DFT-HSE06 run on tetragonal Nb₄BSi (P4/mcc), (1 0 1)-oriented surface, slab thickness = 5.7 Å finished: work function Φ = 3.6 eV
LAK run on orthorhombic Mg₆SiGe₃ (Amm2) finished: calculated bandgap energy = 0.0 eV
PBEsol+DMFT run on L21 Co₂MnGa, point defect Ir_Ga, 1 of 8 replaced finished: maximum long-time d-shell magnetic moment in the paramagnetic phase = 3.342 μB, largest equal-time local magnetic moment of any d shell = 3.549 μB
rVV10 run on Hf3PtSe8 (C2/m), sheet, 1 layer finished: cleavage energy E_cl = 0.4 J/m^2
DFT-PBEsol run on orthorhombic YPt₂Ge (Pnma), point defect Si_Ge, 1 of 8 replaced finished: substitution energy E_sub = -0.6 eV
r2SCAN+rVV10 run on trigonal HfMn₈Al₃ (P3m1), point defect Sn_Al (next to 3 Al, 1 Hf and 12 Mn), 1 of 9 replaced (remark: doubtful) finished: substitution energy E_sub = 0.4 eV
HISS run on WSTe, point defect Bi_Te in a sheet, 1 of 12 replaced finished: calculated maximum gap around the Fermi energy = 0.791 eV, calculated E_gap (HOMO-LUMO) = 0.721 eV, net magnetic moment of the simulation cell (spin only) = 1 μB, maximum spin magnetic moment on a single atom = 0.264 μB
r2SCAN+rVV10 run on monoclinic TiCo₂Se₃ (P2₁/m) finished: unit cell dimension a = 7.076 Å, unit cell dimension b = 3.521 Å, c-axis lattice parameter = 9.679 Å, ρ = 5.696 g/cm³, average distance from each atom to its closest neighbor = 2.402 Å, lattice parameter β (conventional cell) = 103.2 deg
DFT-HSE06 run on LaPdGa5 (P4/mmm), neutral C interstitial, 28-atom cell, from the pure elements (remark: doubtful: it includes the strain energy of another functional's geometry) finished: defect formation energy = 1.6 eV
DFT-PBEsol run on monoclinic ScGaN₂ (Cm), (0 1 0)-oriented surface, slab thickness = 8.4 Å finished: surface energy σ = 1.4 J/m^2
DFT-r2SCAN run on monoclinic Rb₂NbBr₂I₄ (C2/m) finished: density of electronic states g(E) within roughly 0.4 eV on either side of the Fermi level = 0.751 states/eV per atom
DFT-HSE06 run on HfVO4 (P21/c), (001) surface, 4.9 Å film finished: magnetic moment = 0.2 μB/atom
DFT-PBEsol run on monoclinic Sc₅TiAs₆ (C2/m), (0 1 0)-oriented surface, slab thickness = 5.7 Å finished: density of electronic states g(E) within roughly 0.2 eV on either side of the Fermi level = 0.545 states/eV per atom
TASK run on h-tungsten(VI) oxide (P6/mmm), point defect Te_W, 1 of 6 replaced finished: calculated maximum gap around the Fermi energy = 1.397 eV, calculated E_gap (HOMO-LUMO) = 1.397 eV [experiment: WO3 (P6/mmm): band gap = 2.81 eV (nanostructure, UV-vis diffuse reflectance)]
r2SCAN+D3(BJ) run on orthorhombic SiSe2 (Ibam) finished: unit cell dimension a = 5.949 Å, unit cell dimension b = 9.660 Å, c-axis lattice parameter = 5.840 Å, ρ = 3.682 g/cm³, average distance from each atom to its closest neighbor = 2.281 Å, mean Se–neighbor distance (2 nearest neighbors) = 2.281 Å [experiment: a = 5.76, b = 6.03, c = 9.76 Å (diffraction, on the paper's own axes), density = 3.65 g/cm³]
DFT-r2SCAN run on tetragonal TaCo₂Ni (I4̄m2), (1 0 0)-oriented surface, slab thickness = 9.0 Å (remark: doubtful) finished: work function Φ = 4.4 eV
DFT-r2SCAN run on monoclinic La₃SbO₃ (C2/m), point defect Ge_Sb, dopant: Ge, 25% finished: calculated E_gap (HOMO-LUMO) = 0.000 eV
PBEsol+DMFT run on tetragonal Ti₂Ir₂Co₂ZnIn (P4̄m2) finished: maximum long-time d-shell magnetic moment in the paramagnetic phase = 0.524 μB, largest equal-time local magnetic moment of any d shell = 1.562 μB
HSE12s run on monoclinic Pd₆Au₅Ag (P2/m) finished: density of electronic states g(E) within roughly 0.4 eV on either side of the Fermi level = 0.387 states/eV per atom
DFT-PBEsol run on tetragonal Rh₈Pt (I4/mmm), (1 1 0)-oriented surface, slab thickness = 11.4 Å finished: calculated bandgap energy = 0.0 eV
DFT-HSE06 run on tetragonal Cs₂CaCl₂I₂ (I4/mmm) finished: atomic volume = 42 Å3/atom
DFT-r2SCAN run on trigonal MgCd₂Se₂Te (P3m1), point defect Teᵢ⁰, 24-atom cell, chemical potentials of the pure elements finished: defect formation energy = 2.2 eV
DFT-PBEsol run on monoclinic HgZn₂Se₃ (Cc), (0 1 0)-oriented surface, slab thickness = 18.5 Å finished: surface energy σ = 0.3 J/m^2
DFT-r2SCAN run on tetragonal Pt₄GaSi (P4/mmm), point defect Va_Si⁰, 24-atom cell, chemical potentials of the pure elements finished: defect formation energy = 3.5 eV
N12 run on rhombohedral In₃Te₄ (R3̄m), point defect Hf_In (site 2 of 2), 1 of 12 replaced finished: density of electronic states g(E) within roughly 0.4 eV on either side of the Fermi level = 0.289 states/eV per atom
DFT-r2SCAN run on triclinic Zn₇Ga₃ (P1̄) finished: lowest optical phonon frequency at Γ (imaginary shown as negative) = 39.13 cm-1
HISS run on rhombohedral HfTi₄C₂N₃ (R3m) finished: density of electronic states g(E) within roughly 0.4 eV on either side of the Fermi level = 0.246 states/eV per atom
r2SCAN+D3(BJ) run on monoclinic In₃Ga₃S₂Te₄ (Cm) finished: electron effective mass = 0.33 mₑ
rev-vdW-DF2 run on orthorhombic PbSnTe₂ (Amm2) finished: atomic volume = 33 Å3/atom
DFT-PBEsol run on orthorhombic Nb₃Ru (Immm) finished: atomic volume = 16 Å3/atom
DFT-r2SCAN run on quaternary Heusler TiFeCoSn (remark: doubtful) finished: formation energy = -0.2 eV atom⁻¹
HSE12s run on tetragonal Sc₂RuZn₂ (I4/mmm), (1 0 1)-oriented surface, slab thickness = 6.3 Å (remark: doubtful: it includes the strain energy of another functional's geometry) finished: surface energy σ = 1.8 J/m^2